First-principles data

PBE+U gives La3Mn5SnO14 [P321] a volume of 14 Å³ per atom.

LDA gives PbSnCl6 [Pmma] a volume of 26 Å³ per atom.

PET-OMAD-S (machine-learned potential) predicts that GaAl2Sb3 [P3m1] has a volume of 29 Å³ per atom.

SevenNet-0 (machine-learned potential) predicts that HfZrTi2O8 [I-4] has a volume of 11 Å³ per atom.

PBE+D3(BJ) predicts that NaAlOSe [Pmm2] has a volume of 19 Å³ per atom.

MACE-MPA-0 (machine-learned potential) gives AgCu2Sn [F-43m] a volume of 16 Å³ per atom.

MS2 predicts that GeSi5 [P3m1] has a volume of 21 Å³ per atom.

PET-OMat-S (machine-learned potential) gives TaNbTi2Si4 [Pmmm] (at a pressure of 2.5 GPa) a volume of 15 Å³ per atom.

SevenNet-l3i5 (machine-learned potential) predicts that ZrVSe4 [Pc] ((001) in-plane biaxial strain of +1.6%) (remark: doubtful: it relaxed to a cell whose proportions differ from the given one's by over 8%) has a volume of 22 Å³ per atom.

PET-MAD-S 1.6 (machine-learned potential) gives Ga2Al3P3As2 [Imm2] a volume of 21 Å³ per atom.

In experiments on NaOH (P21/m), the volume is 10.98 Å³/atom (diffraction). GGA-PBE gives α-NaOH a volume of 11 Å³ per atom.

GGA-PBE gives NaSbSTe [Pmm2] (at a pressure of 4 GPa) a volume of 25 Å³ per atom.

GGA-PBE predicts that Mg6CdZnO8 [C2/m] (+2.25% [100] uniaxial strain) has a volume of 10 Å³ per atom.

r²SCAN predicts that SnSi6C7 [R3m] (-1% biaxial strain in the (0001) plane) has a volume of 11 Å³ per atom.

MACE-MPA-0 (machine-learned potential) gives Y3AlO6 [R3] a volume of 13 Å³ per atom.

GGA-PBE gives La2RhCoZn2 [Pnma] a volume of 20 Å³ per atom.

In experiments on CO2 (Pa-3), the volume is 14.82 Å³/atom (150 K, diffraction). GGA-PBE gives alpha-cristobalite-like CO2 [P41212] a volume of 8 Å³ per atom.

PET-OMAD-S (machine-learned potential) gives ordered Hf0.25Ti0.75Si [Pmmm] a volume of 15 Å³ per atom.

PET-OMat-S (machine-learned potential) predicts that PdCu4Al4Sn [Cm] (+1.5% biaxial strain in the (001) plane) has a volume of 15 Å³ per atom.

GGA-PBEsol gives FeCo3 [Cmmm] a volume of 11 Å³ per atom.

r²SCAN predicts that Hf5ZrN6 [P-6m2] has a volume of 12 Å³ per atom.

revTPSS predicts that TiTaNbAl9 [Fmm2] has a volume of 16 Å³ per atom.

GGA-PBE predicts that Ba2SnTiO6 [Pmm2] has a volume of 14 Å³ per atom.

LDA predicts that YPt5 [P6/mmm] has a volume of 17 Å³ per atom.

GFN1-xTB (tight binding) gives Ga5AlP3As3 [Pmm2] (+2% [001] uniaxial strain) a volume of 23 Å³ per atom.

PET-OMat-S (machine-learned potential) predicts that LaRhGe3 [I4mm] has a volume of 20 Å³ per atom.

In experiments on Ru2P (Pnma), the volume is 13.09 Å³/atom (diffraction). GGA-PBEsol predicts that Ru2P [Fm-3m] has a volume of 14 Å³ per atom.

r²SCAN predicts that AgLi3Se2 [R-3m] (remark: doubtful) has a volume of 18 Å³ per atom.

GGA-PBEsol gives Zn4ZrP2Bi2 [P4/mmm] a volume of 22 Å³ per atom.

GGA-PBEsol gives Ta3Nb3C2B4 [P-3m1] a volume of 12 Å³ per atom.

PET-MAD-S 1.6 (machine-learned potential) predicts that ordered Hf0.75Ti0.25O2 [I-42m] (+2.4% [110] uniaxial strain) has a volume of 11 Å³ per atom.

Experimentally, unstrained Si3N4 (P31c) has a volume of 10.49 Å³/atom (diffraction). GFN1-xTB (tight binding) gives alpha-Si3N4 ((0001) in-plane biaxial strain of +0.8%) a volume of 12 Å³ per atom.